Computed values

GGA-PBE run on face-centered cubic cobalt finished: average DOS within approximately ±0.2 eV of the Fermi level = 1.190 states/eV per atom, mean Fermi velocity ⟨vF⟩ = 3.681 10⁵ m/s, DOS spin polarization near EF = -74.46 %, highest spin magnetic moment among all atomic sites = 1.698 μ_B; vs measured: Co (cubic close-packed (fcc), nanocrystalline, Fm-3m): ordered moment 1.8 μB (film, 21.6 nm, for Co, 300 K, SQUID magnetometry)
DFT-LDA run on rock-salt cadmium oxide, neutral O_i defect, 32-atom cell, Cd-rich growth conditions (remark: doubtful) finished: formation energy = 3.6 eV
PW91 run on 1T-Li2MnO2, (0001)-oriented surface, 5.2 Å thick layer finished: net spin moment = 1.0 μ_B/atom
GGA-PBEsol run on BaPSe3 [P21/c] (remark: doubtful: it includes the strain energy of another functional's geometry) finished: E_f = -1.0 eV atom⁻¹
GGA-PBEsol run on AlGa3N2P2 [Cm], (010)-oriented surface, 8.8 Å thick layer finished: electron affinity = 4.1 eV
GGA-PBE run on CaGaGeH [P3m1], (11-20) surface, 10.4 Å film finished: E_surf = 0.7 J m-2
WC run on GePdPtSi [Pmn21] finished: average DOS within approximately ±0.2 eV of the Fermi level = 0.257 states/eV per atom
DFT-LDA run on alpha-MoSi2 [I4/mmm], (001) surface, 11.7 Å film finished: calculated bandgap = 0.0 eV
r²SCAN run on Mg3P2 [P-3m1], (11-20) surface, 12.4 Å film finished: valence band maximum below the vacuum level = 4.5 eV
rev-vdW-DF2 run on germanium nitride [I-43d], neutral V_Ge defect, simulation box of 28 atoms finished: total spin magnetic moment of the cell = 4.001 μ_B, highest spin magnetic moment among all atomic sites = 0.474 μ_B
GGA-PBEsol run on Ge5N8Si [Cc], neutral V_Ge defect (site 3 of 5), simulation box of 28 atoms finished: total spin magnetic moment of the cell = 4 μ_B, highest spin magnetic moment among all atomic sites = 0.581 μ_B
vdW-DF-C09 run on Mo3Se5Te3W [P3m1], neutral Se_Te defect (site 1 of 3), 36 atoms per supercell, pure elements as reference (remark: doubtful: it includes the strain energy of another functional's geometry) finished: formation energy = -0.9 eV
PET-MAD-S 1.6 (machine-learned potential) run on KSbSe2 [P2/c] finished: E_f = -0.8 eV atom⁻¹
GGA-PBE run on AsIn3NSb [P3m1], Si_As defect, 1 of 4 replaced finished: substitution energy E_sub = 1.2 eV
r²SCAN run on Al3AsN2 [Cm], S_As defect, 1 of 5 replaced finished: average DOS within approximately ±0.4 eV of the Fermi level = 0.081 states/eV per atom
r2SCAN+rVV10 run on L12 AlFe3 [Pm-3m], (111)-oriented surface, 8.3 Å thick layer finished: net spin moment = 1.9 μ_B/atom
PET-OMAD-S (machine-learned potential) run on rhombohedral antimony [R-3m], Pb_Sb defect, 1 of 32 replaced finished: substitution energy E_sub = 0.1 eV
PET-OMat-S+D3(BJ) (machine-learned potential) run on In3SSe2 [Cm], freestanding sheet, 1L nanosheet finished: E_f = -0.5 eV atom⁻¹
PBE+D3(BJ) run on S2Sb2Se [Pnma] finished: crystal density = 5.273 g cm⁻³, mean NN distance = 2.575 Å, lattice parameter along the a axis = 11.41 Å, b-axis lattice constant = 3.887 Å, cell length c = 10.98 Å, mean nearest-neighbour (NN) separation for selenium = 2.712 Å; vs measured: a = 11.527, b = 3.882, c = 11.379 Å (300 K, powder XRD, on the paper's own axes)
GGA-PBE run on lead scandium tantalate [Amm2], Al_Pb defect, 1 of 6 replaced finished: substitution energy E_sub = -0.5 eV
PBE+D3(BJ) run on tungsten molybdenum sulfide WMoS4 [C2/m], freestanding sheet, number of layers: 2 finished: valence band maximum below the vacuum level = 5.3 eV
GGA-PBE run on gallium aluminum arsenide GaAlAs2 [Cm] finished: mean atomic volume = 24 Å^3/atom
HSE06@PBE run on Ge2N4Si [P21/m], (010)-oriented surface, 6.0 Å thick layer finished: electron affinity = 4.3 eV
DFT-LDA run on SSeZn2 [P-4m2] (remark: doubtful: it includes the strain energy of another functional's geometry) finished: alloy formation enthalpy from the F-43m parent compounds ZnSe and ZnS = 10.03 meV/atom
r2SCAN+rVV10 run on boron nitride [P-6m2], C_N defect (site 2 of 2), 1 of 18 replaced finished: total spin magnetic moment of the cell = 0.999 μ_B, highest spin magnetic moment among all atomic sites = 0.315 μ_B
GGA-PBEsol run on W4Mo3 [I4/mmm], (110) surface, 8.9 Å film finished: electron work function = 4.8 eV
PET-OMat-S (machine-learned potential) run on Ag-Pt-Au compound AgPtAu [C2/c] finished: mean atomic volume = 17 Å^3/atom
PET-OMAD-S+D3(BJ) (machine-learned potential) run on LiGaSe2 [R3m] finished: lowest zone-center optical phonon frequency (negative if imaginary) = 46.96 cm⁻¹
WC run on TaNb3Se8 [P2/m], neutral Se vacancy (site 3 of 4), 24-atom cell, from the pure elements (remark: doubtful: it includes the strain energy of another functional's geometry) finished: formation energy = 3.3 eV
GGA-PBE run on Si7Ge3CSn3 [Cm] finished: mean atomic volume = 22 Å^3/atom
GGA-PBE run on tungsten molybdenum nitride WMoN2 [P3m1] (remark: doubtful: it includes the strain energy of another functional's geometry) finished: E_f = -0.3 eV atom⁻¹
MACE-MPA-0 (machine-learned potential) run on iron digermanide [I4/mcm], (101)-oriented surface, 7.5 Å thick layer (remark: not the ground state) finished: E_surf = 1.0 J m-2